Simulation summary

Cs2LuBrF4 (P4/mmm) by HSE06 hybrid DFT => theoretical least direct gap 5.16 eV
Na6H2TeS (P4/mmm) by HSE06 hybrid DFT => theoretical least direct gap 3.50 eV
Ac2ZnO4 (Cmce) by HSE06 hybrid DFT => theoretical least direct gap 2.75 eV
PbSi2O6 (C2) by HSE06 hybrid DFT => theoretical least direct gap 3.72 eV, theoretical band gap with spin-orbit coupling 3.54 eV
SrSnSe2 (Pmn21) by r2SCAN+rVV10 => theoretical least direct gap 1.62 eV
CdInBr3 (Pm-3m) by r2SCAN meta-GGA => theoretical least direct gap 2.18 eV
BiInSe2S (R3m) by HSE06+D3 => theoretical least direct gap 1.13 eV, density 6.92 g/cm³, energy above competing phases 21 meV/atom
SrBr2 (Pnma) by HSE06 hybrid DFT => theoretical least direct gap 5.69 eV
CaI2 (P-3m1) by r2SCAN+rVV10 => theoretical least direct gap 4.67 eV
Zn3WN4 (P-43m) by HSE06 hybrid DFT => theoretical least direct gap 3.61 eV
Tl4Ta2Se11 (P-1) by HSE06 hybrid DFT => theoretical least direct gap 1.69 eV
Sc3Ti4Ta3O20 (Cmmm) by HSE06 hybrid DFT => theoretical least direct gap 3.95 eV, theoretical band gap with spin-orbit coupling 3.83 eV
ThAg2P2 (P-3m1) by HSE06 hybrid DFT => theoretical least direct gap 1.80 eV
SrCaCdO3 (C2/m) by HSE06 hybrid DFT => theoretical least direct gap 4.03 eV, density 5.48 g/cm³, energy above competing phases 25 meV/atom
delafossite CuGaO2 by r2SCAN meta-GGA => theoretical least direct gap 2.20 eV [expt.: CuGaO2 (Pna21): band gap = 1.47 eV (powder, diffuse reflectance absorption edge)]
MgGeN2 (Pmc21) by HSE06 hybrid DFT => theoretical least direct gap 3.45 eV, density 4.45 g/cm³ [expt.: MgGeN2 (Pna21): band gap = 4.28 eV (film, optical transmittance), density = 4.41 g/cm³ (X-ray density, X-ray powder diffraction)]
Li3Ge2Cl7 (P-1) by HSE06 hybrid DFT => theoretical least direct gap 4.25 eV
Na2PdC2 (P-3m1) by r2SCAN+rVV10 => theoretical least direct gap 1.05 eV [expt.: smallest direct gap = 2.09 eV (powder, diffuse reflectance)]
RbKSe3 (Cmc21) by HSE06 hybrid DFT => theoretical least direct gap 1.72 eV
HBO2 (C2) by HSE06 hybrid DFT => theoretical least direct gap 9.13 eV
Pb2CdO2Cl2 (C2/m) by HSE06 hybrid DFT => theoretical least direct gap 3.50 eV
AlCr3N4 (Pm-3m) by HSE06 hybrid DFT => theoretical least direct gap 2.20 eV
InCrBr3 (C2/c) by HSE06 hybrid DFT => theoretical least direct gap 2.81 eV
MgHfN2 (I41/amd) by HSE06 hybrid DFT => theoretical least direct gap 1.80 eV, density 8.59 g/cm³
SiCH2Br2 (Cc) by HSE06 hybrid DFT => theoretical least direct gap 6.02 eV
LiCuBrCl (R3m) by HSE06 hybrid DFT => theoretical least direct gap 3.20 eV
Ca3(BO3)As (R-3c) by HSE06 hybrid DFT => theoretical least direct gap 2.96 eV
CsBi(SO4)2 (R-3) by HSE06 hybrid DFT => theoretical least direct gap 6.00 eV
NaLiAs2Te4 (R-3m) by HSE06 hybrid DFT => theoretical least direct gap 1.32 eV
RbNa2HF2 (I-4m2) by r2SCAN meta-GGA => theoretical least direct gap 5.04 eV
double perovskite Tl2NiMnO6 by HSE06 hybrid DFT => theoretical least direct gap 1.97 eV, theoretical band gap with spin-orbit coupling 1.70 eV, density 9.46 g/cm³
BaLaAgBr6 (P-6) by HSE06 hybrid DFT => theoretical least direct gap 4.42 eV